Q: What does r2SCAN meta-GGA give for Hf5Ge3 (P63/mcm)?
A: The E_f is -0.74 eV atom⁻¹.

Task: estimate the r2SCAN+rVV10 result for NiPdTe (P4/nmm, no. 129).
Answer: E_f -0.17 eV atom⁻¹

Task: estimate the r2SCAN meta-GGA result for strontium germanate (P1̄, no. 2).
Answer: E_f -2.51 eV atom⁻¹

Task: estimate the r2SCAN meta-GGA result for TmFeH₄ (Cmcm, no. 63).
Answer: E_f -0.45 eV atom⁻¹

Task: estimate the r2SCAN meta-GGA result for Heusler LiAg₂Sn (Fm3̄m, no. 225).
Answer: E_f -0.19 eV atom⁻¹

Q: What does r2SCAN meta-GGA give for La₆ZnSi₂ (Immm, no. 71)?
A: The E_f is -0.45 eV atom⁻¹.

Q: What does r2SCAN meta-GGA give for MgAuIn (F4̄3m, no. 216)?
A: The E_f is -0.46 eV atom⁻¹.

Task: estimate the HSE06 hybrid DFT result for LiBa₄CuO₄(CO₃)₂ (I4̄2m, no. 121).
Answer: E_f -2.17 eV atom⁻¹

Q: What does r2SCAN+rVV10 give for Hf2Te3S3 (Pm)?
A: The E_f is -0.97 eV atom⁻¹.

Q: What does r2SCAN meta-GGA give for ZnAlAsS (R3m, no. 160)?
A: The E_f is -0.61 eV atom⁻¹.

Task: estimate the r2SCAN meta-GGA result for ZrVF₆ (Fm3̄m, no. 225).
Answer: E_f -3.67 eV atom⁻¹

Q: What does r2SCAN+rVV10 give for bismuth telluroiodide (P3m1, no. 156)?
A: The E_f is -0.41 eV atom⁻¹.
In the lab, it shows a formation enthalpy of -82.58 kJ/mol (298 K, EMF data of Aliev and Babanly 2008).